DFT results

- hexagonal PtAgB [P-6m2], periodic 2/2 multilayer: HSE06 calculated band gap 0.00 eV
- trigonal Ni₄BC [P-3m1], periodic 2/2 multilayer: r2SCAN calculated band gap 0.00 eV
- tetragonal CuCo₄Fe₃ [P4/mmm]: MS-B86bl calculated band gap 0.00 eV
- monoclinic PtIrW₂ [P2/m], periodic 2/2 multilayer: r²SCAN-L calculated band gap 0.00 eV
- orthorhombic Ag₄Si₂TeSSe₄ [Pmc2₁], periodic 2/2 multilayer: HSE06 calculated band gap 1.38 eV
- rhombohedral CdHgSSe [R3m]: HSE06 calculated band gap 0.61 eV
- trigonal Al₂Co₂Ge [P-3m1]: rSCAN calculated band gap 0.00 eV
- chalcopyrite ZnSiAs2 [I-42d]: PBEsol calculated band gap 1.03 eV [measured: band gap = 1.74 eV]
- PdRhAl4 [P4/mmm], 1 + 1 superlattice: PBEsol calculated band gap 0.00 eV
- In₂SeS, two-dimensional (2D) nanosheet, parallel-stacked bilayer with S in the hollow position: rev-vdW-DF2 calculated band gap 1.03 eV
- monoclinic BaSb₂ [P2₁/m]: HSE06 calculated band gap 0.00 eV
- trigonal GaInSc₄S₂ [P-3m1], periodic 2/2 multilayer: v2-sregTM calculated band gap 0.00 eV
- rhombohedral Pt₃Ni₃Mo₂ [R-3m], periodic 2/2 multilayer: PBEsol calculated band gap 0.00 eV
- rhombohedral NbS₂ (niobium(IV) sulfide) [R3m]: HISS calculated band gap 0.00 eV [measured: NbS2 (2H, P63/mmc): band gap = 0 eV (a metal, no gap)]
- rhombohedral CaLiCl₃ [R3c]: HSE06 calculated band gap 7.17 eV
- tetragonal TiGeO₄ [I4₁/amd]: HSE06 calculated band gap 4.38 eV
- CoPdMn2 [R-3m]: HSE06 calculated band gap 0.00 eV
- A15 PtNb₃: LDA calculated band gap 0.00 eV [measured: band gap = 0 eV (A15, a metal, no gap)]
- GeSeS [Pc], 1 + 1 superlattice: HSE06+D3 calculated band gap 2.77 eV
- TiS2 [R-3m]: LDA calculated band gap 0.00 eV [measured: TiS2 (C6, P-3m1): optical gap = 0.7 eV (298 K, Ti1+xS2, x near 0)]
- monoclinic AgO (argentic oxide) [C2/m]: vdW-DF-C09 calculated band gap 0.00 eV [measured: AgO (P21/c): band gap = 1.0 eV (lower end of a quoted experimental range)]
- LaYFe2C4 [P1], 1 + 1 superlattice: PBEsol+DMFT calculated band gap 0.00 eV
- hexagonal RuMoSi [P-6m2]: PBEsol+DMFT calculated band gap 0.00 eV
- HfV3 [P4/nmm]: HISS calculated band gap 0.00 eV